Calculations on K3SbS4 (Cmc21) with HSE06+D3 yield a highest Γ-point phonon frequency including LO-TO splitting of 405 cm⁻¹.
With HSE, we obtain for SrB6 (Pm-3m) (on the r2SCAN structure) a calculated bandgap energy of 0.41 eV. Experimentally, it has a band gap of 1.15 eV (cubic hexaboride, single crystal, ARPES).
Calculations on cesium hexaiodotellurate(IV) (Fm-3m) (r2SCAN+rVV10 optimized structure) with mBJ yield a calculated direct gap Eg^dir of 1.89 eV.
With PBE+U, we obtain for orthorhombic thulium orthoferrite an electronic dielectric constant of 6.22.
With GGA-PBEsol, we obtain for I6 Pb5 S2 (C2/m) a formation enthalpy of -0.57 eV per atom.
Calculations on B1 yttrium monoantimonide with HSE06+D3 yield an effective isotropic shear modulus μ of 44.1 GPa, an isotropic Young's modulus of 109 GPa, an isotropic Poisson ratio ν of 0.241, a second-order elastic constant C11 of 183 GPa, a second-order elastic constant C12 of 14.3 GPa and a second-order elastic constant C13 of 14.3 GPa.
Calculations on witherite (barium carbonate) (Pnma) with AM05 yield a volume per atom of 15.3 Å³ per atom. Experimentally, it has a volume of 15.19 Å³/atom (diffraction).
Calculations on Heusler Co2FeGe with r²SCAN yield a formation enthalpy of -0.21 eV per atom. Experimentally, it has a formation enthalpy of -0.12 eV per atom (give or take 0.022, at 298 K, by direct synthesis calorimetry).
Calculations on Ag1 I3 O9 Pd1 (P-1) with r2SCAN+rVV10 yield a calculated direct gap Eg^dir of 1.90 eV.
With RPA, we obtain for tetragonal Mn2B (I4/mcm) (on the r2SCAN structure) (remark: from α-Mn) a formation enthalpy of -0.29 eV per atom. As measured, it has a formation enthalpy of -91.6 kJ/mol (tetragonal, 298 K).
With r2SCAN+rVV10, we obtain for Be3Al2Si6O18 beryl a bulk modulus B0 of 188 GPa. In the lab, it shows a bulk modulus of 181.09 GPa (beryl, single crystal, 298 K, adiabatic, sample of density 2.698 g/cm3, Hill average from single-crystal elastic constants, ultrasonic pulse).
With r2SCANh, we obtain for Fe2B2O5 (P-1) a formation enthalpy of -2.13 eV per atom.
Calculations on YAlO3 (Pnma) with vdW-DF2 yield a bulk modulus B0 of 179 GPa. Experimentally, it has a bulk modulus of 200.4 GPa.
With BEEF-vdW, we obtain for orthorhombic calcium zirconium trioxide (Pnma) a lattice constant a of 5.814 Å, a cell length b of 8.093 Å and a length of lattice vector c of 5.639 Å. In the lab, it shows a = 5.759, b = 8.007, c = 5.583 Å (diffraction, on the paper's own axes).
Calculations on NaSmP2S6 (P21/c) with BLYP yield a formation enthalpy of -0.92 eV per atom.
Calculations on lanthanum hexaboride (Pm-3m) with AM05 yield a formation enthalpy of -0.56 eV per atom. Experimentally, LaB6 (Pm-3m) has a formation enthalpy of -400 kJ/mol (cubic hexaboride).